When double perovskite Ca3WO6 is calculated with r2SCANh, the calculated smallest direct gap is 4.73 eV. When 6H-B Ba3NiSb2O9 is calculated with r2SCAN+D4, the calculated smallest direct gap is 1.20 eV. When zircon-type HoVO4 is calculated with PBE0 (remark: 4f levels left out), the calculated smallest direct gap is 5.35 eV. Experimentally, HoVO4 (I41/amd) has a band gap of 3.79 eV (optical absorption). We ran HSE06+D3 on rocksalt SrO and found that its calculated smallest direct gap is 4.85 eV. Measurements on it find a smallest direct gap of 5.79 eV (NaCl type, single crystal, 2 K, direct gap at X point).